At the PW91 level, the Pb5Se3Te2(100) surface (C2/m, #12) (t_film = 19.4 Å) (remark: doubtful: it includes the strain energy of another functional's geometry) shows a surface energy of 0.35 J/m².

At the r2SCAN level, Ir4In5Ga3 (P-43m) shows a density of states within about 0.4 eV of the Fermi level of 0.422 states/eV per atom.

At the PBEsol level, the (010) facet of Sr3P4 (strontium phosphide) (Fdd2, #43) (t_film = 4.3 Å) shows an ionization potential of 3.29 eV.

According to PBEsol, MgZn2O3 (Cm) has a lattice constant a of 11.76 Å, a lattice constant b of 3.255 Å and a lattice constant c of 7.634 Å.

According to PBEsol, ZnCdSiO4 (Imma, #74) has a hole mass (harmonic mean over directions) of 1.023 m_e.

At the PBE level, Sr4Pd8As4BiSbP2 (I4mm, #107) shows a density of states within about 0.4 eV of the Fermi level of 0.444 states/eV per atom and an energy of mixing from Sr2Pd4As2SbP and Sr2Pd4As2BiP in the P4mm structure of 1.150 meV/atom.

According to PBEsol, AgKSb2S4 (C2, #5) has a mean distance from K to its 6 nearest neighbours of 3.051 Å and a mean distance from Ag to its 6 nearest neighbours of 3.047 Å.

According to PBEsol, a neutral silicon-on-germanium antisite defect in Sn2SiGeC4 (P-4m2, #115) (relative to the pure elements, supercell of 32 atoms) has a defect formation energy of -1.12 eV.

According to SevenNet-0+D3(BJ) (machine-learned potential), CdI2-type HfS2 has a volume of 21.4 Å³ per atom.

According to MACE-MPA-0 (machine-learned potential), CoNiSi4 (cobalt nickel silicide) (R-3m, #166) has a volume of 13.1 Å³ per atom.

At the PBEsol level, indium at the cobalt position in CoCO3 (R-3c, #167) (1 in every 8 substituted) (remark: not the ground state) shows a net spin moment of the cell of 20 μB and a largest spin moment on one atom of 2.462 μB.

According to r2SCAN, NiAs-type CuSn (P63/mmc, #194) has an energy of formation of 0.01 eV per atom.

According to LDA, neutral interstitial lithium in GaAlN2 (gallium aluminum nitride) (P3m1, #156) (relative to the pure elements, supercell of 36 atoms) (remark: doubtful: it includes the strain energy of another functional's geometry) has a defect formation energy of 2.58 eV.

At the SevenNet-l3i5 (machine-learned potential) level, the (100) facet of Zn2CdS3 (zinc cadmium sulfide) (Cmc21, #36) (t_film = 5.9 Å) shows a surface energy of 0.38 J/m².

According to r2SCAN+D3(BJ), a two-dimensional crystal of PbO (lead oxide) (Pmn21, #31) (1 monolayer) has a hole mass (harmonic mean over directions) of 0.608 m_e.

According to LDA, a (0001) film of NbSi2 (about 9 Å thick, with Mo for the outermost Nb) has a calculated band gap of 0.00 eV.

According to PBEsol, the (010) facet of TiHf2NbC4 (titanium hafnium niobium carbide) (C2/m, #12) (t_film = 4.8 Å) has a surface energy of 3.85 J/m².

At the r2SCAN level, rock-salt CdTe (remark: doubtful) shows a density of states within about 0.4 eV of the Fermi level of 0.285 states/eV per atom.

According to r2SCAN, the (110) facet of YPtSb (yttrium platinum antimonide) (F-43m, #216) (t_film = 9.2 Å) has a surface energy of 1.24 J/m².

At the r2SCAN level, Y7TiN8 (Fmm2) (close pair) (remark: doubtful) shows an interaction energy of the pair (negative for attraction) of -0.020 eV.

In the lab, the (110) surface of InSb (F-43m) shows an electron affinity of 4.59 eV (single crystal, (110) face, photoelectric threshold minus gap). According to HSE03, the InSb-I(110) surface (t_film = 9.2 Å) has an electron affinity of 3.65 eV.

According to PBE, the t-HfO2(100) surface (t_film = 5.4 Å) has a mean distance to the nearest neighbour of 2.062 Å, a distance between the film's outermost nuclei of 3.873 Å and a shortest distance between two atoms of 2.041 Å.

Experiment gives SrCu2As2 (I4/mmm) a band gap of 0 eV (metallic, no gap). At the PBEsol level, SrCu2As2 (I4/mmm) shows a calculated band gap of 0.00 eV.

In experiments on GeS (Pnma), the band gap is 1.59 eV (single crystal, room-temperature absorption). According to LDA (VWN), α-GeS has a calculated band gap of 1.05 eV.

At the PET-OMAD-S (machine-learned potential) level, iodine at the selenium position (site 1 of 4) in NbMo3S4Se4 (P3m1, #156) (1 in every 12 substituted) (remark: doubtful: it includes the strain energy of another functional's geometry) shows a substitution energy of 1.14 eV.

At the r2SCAN+D3(BJ) level, WTiSe4 (Pmma) shows a volume of 21.2 Å³ per atom.

Experiment gives SiC (F-43m) a volume of 10.35 Å³/atom (diffraction). At the non-SCC DFTB (tight binding) level, 3C-SiC shows a volume of 10.5 Å³ per atom.

At the r2SCAN level, the (010) facet of CdV2O6 (cadmium vanadium oxide) (C2/m, #12) (t_film = 5.4 Å) shows a calculated smallest direct gap of 3.013 eV.

According to PBEsol, a thin (110)-oriented layer of MnCoPtNi intermetallic (thickness ≈ 8 Å, indices referred to the ordered cell) has a net moment of 1.58 μB per atom.

At the PBE level, oxygen at the nitrogen position (next to 6 Sc) in Sc3InN4 (scandium indium nitride) (P4/mmm, #123) (1 in every 16 substituted) shows a substitution energy of -2.81 eV.

At the LDA level, In4SbP3 (P-43m, #215) (remark: doubtful) shows a transverse speed of sound in a polycrystal of 2.193 km/s and an elastic Debye temperature of 244.2 K.

According to r2SCAN, the thortveitite-type V2Mn2O7(010) surface (t_film = 8.5 Å) has a largest spin moment on one atom of 3.954 μB.